According to PBEsol, Sr2YNbO6 [P4/mmm] has a V/N of 14.5 Å^3/atom. As measured, Sr2YNbO6 (P21/c) has a volume of 14.05 Å³/atom (293 K, diffraction).

According to GFN1-xTB (tight binding), NbW2Mo3S6Se6 [P-62m] (-3% uniaxial strain along [0001]) (remark: doubtful: it relaxed to a cell whose proportions differ from the given one's by over 8%) has a DOS near E_F (about ±0.4 eV) of 0.287 states/eV per atom, a strain energy of 5.093 meV atom⁻¹ and a uniaxial stress (+ tensile, − compressive) of -3.314 GPa.

According to PBEsol, LaNbO4 [I41/a] has a V/N of 13.8 Å^3/atom. In the lab, LaNbO4 (C2/c) shows a volume of 13.95 Å³/atom (diffraction).

According to SevenNet-l3i5 (machine-learned potential), YSiGeNbO8 [I-4m2] has a heat of formation of -2.56 eV per atom.

According to PBE, a free-standing 2D crystal of WSe2 has an ionisation energy of 5.10 eV.

At the r2SCAN level, La3Tl [Pm-3m] (+2.4% (001) biaxial strain) shows a volumetric mass density of 7.763 g/cm³, an average nearest-neighbor distance of 3.580 Å, a shortest center-to-vertex distance in the Tl coordination polyhedron of 3.580 Å, a maximum distance from Tl to its first-shell neighbors of 3.670 Å and a (001) out-of-plane strain of -2.713 %.

At the r2SCAN level, AgHg2GaS4 [Pmn21] shows a volumetric mass density of 6.171 g/cm³, an average nearest-neighbor distance of 2.388 Å, a lattice parameter along the a axis of 8.171 Å, a cell parameter along the b axis of 6.970 Å, a c-axis lattice parameter of 6.681 Å and a mean bond length between the Hg site and its 4 nearest neighbours of 2.570 Å.

At the LDA level, ordered W0.75Mo0.25S2 [Imm2] (uniaxial strain ε = -4.5% along [100]) shows a V/N of 16.5 Å^3/atom.

According to TPSS, ordered Ge0.25Si0.75 [P3m1] (at a pressure of 0.5 GPa) has an orientationally averaged effective hole mass (harmonic average) of 0.215 m0.

According to PBE+U, NaHg2NiF7 [Imma] has a heat of formation of -2.00 eV per atom.

According to r2SCAN, Al2GeSiO7 [Cm] (remark: doubtful) has an orientationally averaged effective hole mass (harmonic average) of 1.918 m0.

According to r2SCAN, Hg3BN3 [P4/mmm] has a lowest zone-centre optic mode frequency (negative when imaginary) of 29.48 cm-1.